DFT results

Q: What does PBEsol give for Pd<sub>2</sub>Pt<sub>5</sub>Mg (C2/m)?
A: The DOS near E<sub>F</sub> (about ±0.4 eV) is 0.977 states/eV per atom.

Q: What does vdW-DF-C09 give for Zn<sub>4</sub>Cd<sub>6</sub>Sr (P-6m2)?
A: The volume per atom is 19 Å^3/atom.

Q: What does PBEsol give for a (10-10)-oriented InAuY surface (P-62m) (slab thickness = 6.6 Å)?
A: The work function is 3.5 eV.

Task: estimate the r2SCAN+SOC result for a Hf substitutional on La in Al<sub>3</sub>GaZn<sub>4</sub>La<sub>2</sub> (C222) (substitution level 1/6) (remark: doubtful: it includes the strain energy of another functional's geometry).
Answer: energy of substitution 2.3 eV

Task: estimate the HSE06 result for a neutral Ga vacancy (site 2 of 4) in In2Ga4P5Sb (Cm) (36-atom cell) (remark: doubtful: a missing or small moment may come from starting with too little spin, or none).
Answer: computed widest gap in the density of states around E<sub>F</sub> 1.309 eV

Task: estimate the LDA result for SrTiO3 (R3m).
Answer: volume per atom 12 Å^3/atom
Measurements on SrTiO3 (Pm-3m) find a volume of 11.85 Å³/atom (diffraction).

Task: estimate the HSE06 result for the (11-20) surface of NbAu2Ag (R3m) (8.7 Å film).
Answer: computed band-gap energy 0.0 eV

Task: estimate the rev-vdW-DF2 result for In<sub>2</sub>AuPd (Fm-3m).
Answer: DOS near E<sub>F</sub> (about ±0.2 eV) 0.261 states/eV per atom and ⟨v<sub>F</sub>⟩ 10.74 10⁵ m/s